Simulation summary

SrMgAu2Sn (I-4m2)
functional: DFT-r2SCAN
remark: without LO-TO splitting
top zone-centre optical mode: 221 1/cm

sulvanite Cu3NbS4 (P-43m)
functional: DFT-PBEsol
remark: without LO-TO splitting
top zone-centre optical mode: 433 1/cm
experimental value: highest zone-centre phonon 440 cm⁻¹ (infrared reflectivity)

CdSe (R3m, no. 160), ε = -3% along [1-100], all other strain components zero
functional: DFT-PBEsol
remark: without LO-TO splitting
top zone-centre optical mode: 205 1/cm

ScAgZn2 (F-43m, no. 216)
functional: DFT-HSE06
remark: without LO-TO splitting
top zone-centre optical mode: 235 1/cm

RaSnF6 (R-3, no. 148)
functional: r²SCAN+D3(BJ)
remark: without LO-TO splitting
top zone-centre optical mode: 574 1/cm

PbB2SiO6 (R-3)
functional: MACE-MPA-0 (machine-learned potential)
remark: without LO-TO splitting
top zone-centre optical mode: 1196 1/cm

ZnBr3 (C2, no. 5)
functional: DFT-PBEsol
remark: without LO-TO splitting
top zone-centre optical mode: 224 1/cm

Fe5Ga (C2/m, no. 12), ε_[010] = +2.4%, uniaxial
functional: DFT-PBEsol
remark: without LO-TO splitting
top zone-centre optical mode: 332 1/cm